First-principles data

PBEsol gives lithium barium selenide (Li$_2$BaSe$_2$) (I4/mmm, #139) (using the Li$_2$BaTe$_2$ cell parameters) a min. optical phonon freq. at Γ (imag. as negative) of -26.41 1/cm. LDA predicts that ordered AlP$_{0.25}$As$_{0.5}$Sb$_{0.25}$ (P$\bar{4}$2m, #111) has a min. optical phonon freq. at Γ (imag. as negative) of 81.70 1/cm. PBEsol gives ordered Sc$_{0.375}$In$_{0.375}$Ga$_{0.25}$N (P2/m, #10) ((010)-plane biaxial strain: -1.2%) a min. optical phonon freq. at Γ (imag. as negative) of 104.6 1/cm, a relative permittivity ε$_r$ (electronic contribution, averaged over directions) of 9.446 and a zero-frequency electronic refractive index (directional average) of 3.073. PET-MAD-S 1.6 (machine-learned potential) predicts that hafnium aluminum carbide (HfAlC$_2$) (P4/mmm, #123) (+2.4% uniaxial strain parallel to [001]) has a min. optical phonon freq. at Γ (imag. as negative) of 227.7 1/cm. SevenNet-l3i5 (machine-learned potential) gives HfTiZn4 (Pmmm) a min. optical phonon freq. at Γ (imag. as negative) of 82.46 1/cm. PBEsol predicts that cesium rubidium indium iodide (CsRb$_2$InI$_6$) (R3, #146) has a min. optical phonon freq. at Γ (imag. as negative) of 24.83 1/cm, a relative permittivity ε$_r$ (electronic contribution, averaged over directions) of 3.361 and a zero-frequency electronic refractive index (directional average) of 1.833. GFN1-xTB (tight binding) gives In$_6$P$_5$As (P$\bar{4}$m2, #115) a min. optical phonon freq. at Γ (imag. as negative) of 31.47 1/cm. HSE06 gives indium copper sulfide (InCuS$_2$) (P3m1, #156) a min. optical phonon freq. at Γ (imag. as negative) of 73.21 1/cm. r2SCAN gives cesium copper sulfide (CsCuS) (Cmcm, #63) (+1.2% uniaxial strain parallel to [010]) a min. optical phonon freq. at Γ (imag. as negative) of 33.89 1/cm, a relative permittivity ε$_r$ (electronic contribution, averaged over directions) of 3.893 and a zero-frequency electronic refractive index (directional average) of 1.973. r2SCAN predicts that rubidium magnesium phosphide (Rb$_4$MgP$_2$) (R$\bar{3}$m, #166) has a min. optical phonon freq. at Γ (imag. as negative) of 37.65 1/cm. AM05+SOC gives B2 AuMg (Pm$\bar{3}$m, #221) ((001)-plane biaxial strain: +2.25%) a min. optical phonon freq. at Γ (imag. as negative) of 201.3 1/cm. PET-OMat-S (machine-learned potential) gives tungsten hafnium zirconium oxide (WHfZrO$_6$) (P312, #149) a min. optical phonon freq. at Γ (imag. as negative) of 52.48 1/cm. PBEsol gives Cs$_4$OI$_2$ (I4/mmm, #139) a min. optical phonon freq. at Γ (imag. as negative) of 25.15 1/cm. r2SCAN gives ordered Al$_{1.5}$Ga$_{0.5}$SbBi (Fmm2, #42) (-2% uniaxial strain parallel to [010]) a min. optical phonon freq. at Γ (imag. as negative) of 53.31 1/cm. PBEsol gives NbIr$_2$Al intermetallic (Fm$\bar{3}$m, #225) a min. optical phonon freq. at Γ (imag. as negative) of -113.6 1/cm. PBEsol gives W (P6/mmm, #191) a min. optical phonon freq. at Γ (imag. as negative) of -208.7 1/cm. r2SCAN predicts that NiAg$_5$ intermetallic (Cmmm, #65) ((001)-plane biaxial strain: +0.75%) has a min. optical phonon freq. at Γ (imag. as negative) of 88.17 1/cm. r2SCAN predicts that kesterite-type Cu$_2$ZnSnSe$_4$ ((001)-plane biaxial strain: -1%) has a min. optical phonon freq. at Γ (imag. as negative) of 60.75 1/cm, an isotropic average of the lattice thermal conductivity tensor at 300 K of 7.520 W/m-K, a phonon thermal conductivity perpendicular to the c-axis at 300 K of 7.437 W/m-K, a c-axis lattice thermal conductivity at 300 K of 7.685 W/m-K and an average lattice thermal conductivity of the isotopically pure crystal at 300 K of 7.600 W/m-K. Experiment gives Cu2ZnSnSe4 (I-4) a thermal conductivity of 3.75 W/(m K) (at slightly above 300 K, on a pressed powder). Experiment gives unstrained Cu2ZnSnSe4 (I-4) a thermal conductivity of 3.2 W/(m K). PET-OMAD-S (machine-learned potential) gives Mg$_2$Nb$_2$Zr intermetallic (I4/mmm, #139) (using the Mg$_2$Hf$_2$Zr cell parameters) a min. optical phonon freq. at Γ (imag. as negative) of 59.87 1/cm. r2SCAN predicts that Cd2GeSe4 (I-42m) has a min. optical phonon freq. at Γ (imag. as negative) of 51.52 1/cm, a relative permittivity ε$_r$ (electronic contribution, averaged over directions) of 6.142 and a zero-frequency electronic refractive index (directional average) of 2.478. PBEsol gives bismuth tungsten oxide (Bi$_6$WO$_{12}$) (R$\bar{3}$, #148) (under +3% shear between [1$\bar{1}$00] and [11$\bar{2}$0]) a min. optical phonon freq. at Γ (imag. as negative) of 65.97 1/cm, a relative permittivity ε$_r$ (electronic contribution, averaged over directions) of 7.167 and a zero-frequency electronic refractive index (directional average) of 2.677. PET-OMAD-S (machine-learned potential) predicts that MgHgS2 (P3m1) has a min. optical phonon freq. at Γ (imag. as negative) of 20.64 1/cm. PET-MAD-S 1.6 (machine-learned potential) gives NiAs-type SnCu a min. optical phonon freq. at Γ (imag. as negative) of 100.8 1/cm. HSE06 gives LaY$_2$Cu intermetallic (P4mm, #99) a min. optical phonon freq. at Γ (imag. as negative) of 68.94 1/cm. r2SCAN+D3(BJ) predicts that Sn$_3$TiS$_7$Te (P3m1, #156) has a min. optical phonon freq. at Γ (imag. as negative) of 17.56 1/cm. PET-OMat-S (machine-learned potential) gives ordered GeS$_{0.4}$Se$_{0.4}$Te$_{0.2}$ (R3m, #160) a min. optical phonon freq. at Γ (imag. as negative) of 37.06 1/cm, an isotropic average of the lattice thermal conductivity tensor at 300 K of 1.161 W/m-K, a phonon thermal conductivity perpendicular to the c-axis at 300 K of 1.414 W/m-K, a c-axis lattice thermal conductivity at 300 K of 0.656 W/m-K and an average lattice thermal conductivity of the isotopically pure crystal at 300 K of 1.167 W/m-K. HSE06 predicts that Ti$_5$Ru intermetallic (Cmmm, #65) has a min. optical phonon freq. at Γ (imag. as negative) of 119.4 1/cm. r2SCAN predicts that ordered Mg$_{0.25}$Hg$_{0.75}$Se (I$\bar{4}$2m, #121) has a min. optical phonon freq. at Γ (imag. as negative) of 19.51 1/cm, an isotropic average of the lattice thermal conductivity tensor at 300 K of 0.559 W/m-K, a c-axis lattice thermal conductivity at 300 K of 0.585 W/m-K and an average lattice thermal conductivity of the isotopically pure crystal at 300 K of 0.560 W/m-K. SevenNet-l3i5 (machine-learned potential) predicts that ScAuCo$_4$ intermetallic (F$\bar{4}$3m, #216) has a min. optical phonon freq. at Γ (imag. as negative) of 87.57 1/cm. HSEsol predicts that Si7C (Amm2) (+3.38% shear strain between [100] and [001]) has a min. optical phonon freq. at Γ (imag. as negative) of 90.95 1/cm. MACE-MPA-0 (machine-learned potential) gives titanium vanadium silicide (Ti$_2$VSi$_2$) (P4/mbm, #127) (+1% strain along the [110] axis, no transverse cell relaxation) a min. optical phonon freq. at Γ (imag. as negative) of 121.6 1/cm. PET-OMAD-S (machine-learned potential) gives RbLi2SeCl (I4mm) a min. optical phonon freq. at Γ (imag. as negative) of 63.67 1/cm.